Simulation summary

At the optB88-vdW level, KLaS2 (R-3m, rhombohedral) shows a calculated band gap of 2.5 eV. Experiment gives KLaS2 (R-3m) an optical gap of 3.82 eV (at room temperature, from the photoluminescence excitation spectrum, on a lightly Eu-doped single crystal). At the DFT-HSE06 level, HfZr3O (Pm-3m, cubic) shows a density of states within about 0.4 eV of the Fermi level of 0.561 states/eV per atom. According to MACE-MPA-0 (machine-learned potential), Zr8Sn (I4/mmm, tetragonal) has a volume of 23 Å³ per atom. According to optB86b-vdW, a neutral native germanium interstitial in SnGeSi4 (P-3m1, trigonal) (36-atom simulation cell) has a density of states within about 0.4 eV of the Fermi level of 0.149 states/eV per atom. At the optB88-vdW level, a neutral platinum-on-lanthanum antisite defect (next to 2 Pt and 2 Ru) in La8Ru3Pt2 (P-1, triclinic) (26-atom simulation cell) shows a density of states within about 0.4 eV of the Fermi level of 0.740 states/eV per atom. According to DFT-PBEsol, Li4SnO4 (Cmcm, orthorhombic) has a bulk modulus of 78 GPa. According to PET-OMat-S (machine-learned potential), Fe2Pd4Se3S (Cm, monoclinic) has a volume of 16 Å³ per atom. According to BEEF-vdW, the (010) Al5P2As2Sb surface (Cm, monoclinic) (film thickness 8.0 Å) has a calculated smallest direct gap of 1.417 eV. At the SG4 level, YZr5N6 (C2/m, monoclinic) shows a density of states within about 0.4 eV of the Fermi level of 0.308 states/eV per atom. According to DFT-PBEsol, Co2Hf3Si4 (C2/m, monoclinic) has a density of states within about 0.2 eV of the Fermi level of 0.578 states/eV per atom, a shear modulus (Hill average) of 100.2 GPa, a Young's modulus (Hill average) of 253.4 GPa, a Poisson's ratio (Hill average) of 0.264, a longitudinal speed of sound in a polycrystal of 5.692 km/s and a transverse speed of sound in a polycrystal of 3.225 km/s. According to PET-OMat-S (machine-learned potential), Sn substituting for Rh in Rh (Fm-3m) (1 in 27) has a substitution energy of -0.5 eV. According to DFT-HSE06, AgAuAl2STe3 (P1, triclinic) has a calculated band gap of 1.6 eV. At the r2SCAN+rVV10 level, a cobalt dopant on a titanium site in 1T-TiTe2 (substituted fraction x = 1/9) shows a density of states within about 0.4 eV of the Fermi level of 0.432 states/eV per atom. At the DFT-PBEsol level, FeCo4Pd4Pt (Pmm2, orthorhombic) shows a mean distance from Pd to its 12 nearest neighbours of 2.629 Å. At the r2SCAN-L level, the neutral silicon vacancy in ZrSiC2 (P3m1, trigonal) (36-atom simulation cell) shows a calculated widest gap near the Fermi level of 0.839 eV and a calculated gap between filled and empty levels of 0.000 eV. At the DFT-r2SCAN level, a cadmium dopant on a tantalum site (3-fold site) in Ta3AlC2 (P6_3/mmc, hexagonal) (substituted fraction x = 1/24) shows a density of states within about 0.4 eV of the Fermi level of 0.223 states/eV per atom. According to PET-OMat-S (machine-learned potential), Cu2HgSiS2TeSe (P1, triclinic) has a volume of 23 Å³ per atom. According to vdW-DF3-opt1, CaSiN2 (I-42d, tetragonal) has a calculated band gap of 3.9 eV. Experiment gives CaSiN2 (Pbca) an optical gap of 4.5 eV (at an unstated temperature, by diffuse reflectance). At the BEEF-vdW level, CuAl2-type Cr2B shows a density of states within about 0.4 eV of the Fermi level of 0.838 states/eV per atom. According to DFT-HSE06, Ba2Zr3O8 (C2/m, monoclinic) has a calculated widest gap near the Fermi level of 5.491 eV and a calculated gap between filled and empty levels of 5.491 eV. According to DFT-r2SCAN, AuCu2Zn (P4/mmm, tetragonal) has a lattice constant a of 3.802 Å and a lattice constant c of 3.747 Å. According to DFT (LDA), Al2SnI2Br4 (P1, triclinic) (remark: doubtful: it includes the strain energy of another functional's geometry) has a formation energy of -1.0 eV per atom. According to HSE06+D3(BJ), the neutral germanium vacancy (site 1 of 2) in Ge3SiC4 (P-6m2, hexagonal) (32-atom simulation cell) (remark: doubtful: the moment doesn't fit the electron count, so bands are partly filled on this k-mesh) has a calculated widest gap near the Fermi level of 0.484 eV, a calculated gap between filled and empty levels of 0.000 eV, a net spin moment of the cell of 1.5 μB and a largest spin moment on one atom of 0.269 μB. According to MACE-MPA-0 (machine-learned potential), La2Co3Ir3Rh4 (Imm2, orthorhombic) has a highest zone-centre vibration of the computed cell of 215.9 cm⁻¹ and an energy of mixing from LaIr3Rh2 and LaCo3Rh2 in the P6/mmm structure of -13.07 meV/atom.